{"compound": "ilmenite-type ZnGeO3", "system": "at 1.5 GPa", "method": "PBE", "calculated smallest direct gap [eV]": 2.655}
{"compound": "stannite Cu2CdSnSe4", "space_group": "I-42m", "system": "+1% uniaxial strain along [110]", "method": "PET-MAD-S 1.6+D3(BJ) (machine-learned potential)", "volume [Å³/atom]": 24.2, "experiment": "unstrained Cu2CdSnSe4 (I-42m): volume = 24.26 Å³/atom (diffraction)"}
{"compound": "cubic Be2 Co1 Cr1", "space_group": "Fm-3m", "method": "MACE-MPA-0 (machine-learned potential)", "bulk modulus [GPa]": 170}
{"compound": "rhombohedral As1 Sb3 Se3", "space_group": "R3m", "system": "-1.2% uniaxial strain along [1-100]", "method": "r2SCAN+rVV10", "calculated band gap [eV]": 1.30}
{"compound": "tetragonal Ga1 Lu1 O3", "space_group": "I4/mcm", "method": "PW91", "mean electron mass [m_e]": 0.34}
{"compound": "cubic Br3 Cs1 Hg1", "space_group": "Pm-3m", "system": "at 0.5 GPa", "method": "PBE+D3", "volume [Å³/atom]": 35.3, "experiment": "Br3 Cs1 Hg1 (Pm-3m) at ambient pressure: volume = 38.42 Å³/atom (diffraction)"}
{"compound": "anti-CdCl2-type Cs2O", "space_group": "R-3m", "system": "at 2 GPa", "method": "r²SCAN", "calculated smallest direct gap [eV]": 2.577, "experiment": "Cs2O (R-3m) at ambient pressure: smallest direct gap = 2.2 eV (powder, 4.2 K, optical absorption)"}
{"compound": "rhombohedral C2 N3 Nb5", "space_group": "R-3m", "system": "+1% biaxial strain in the (10-10) plane, other dimensions held", "method": "PBE", "mean distance to the nearest neighbour [Å]": 2.212, "shortest distance from C to its first shell of neighbours [Å]": 2.191, "longest distance from C to its first shell of neighbours [Å]": 2.201}
{"compound": "hexagonal B3 N2 P1", "space_group": "P6_3/mmc", "method": "GFN1-xTB (tight binding)", "remark": "doubtful: it relaxed to a cell whose proportions differ from the given one's by over 8%", "shear modulus (Hill average) [GPa]": 38.00, "Young's modulus (Hill average) [GPa]": 102.7, "elastic constant C11 [GPa]": 537.8, "elastic constant C12 [GPa]": 351.8, "elastic constant C13 [GPa]": 12.44, "elastic constant C33 [GPa]": 23.91}
{"compound": "cubic O3 Pb1 Sn1", "space_group": "Pm-3m", "system": "on the lattice of PbTiO3", "method": "HSE03", "calculated band gap [eV]": 3.90, "experiment": "unstrained O3 Pb1 Sn1 (Fd-3m): band gap = 2.8 eV (powder, UV-vis diffuse reflectance)"}
{"compound": "hexagonal S1 Se1 W1", "space_group": "P-6m2", "system": "-2.4% biaxial strain in the (0001) plane", "method": "LDA", "hole mass (harmonic mean over directions) [m_e]": 1.008}
{"compound": "trigonal Ga3 In1 Sb4", "space_group": "P3m1", "method": "r²SCAN", "volume [Å³/atom]": 30.4}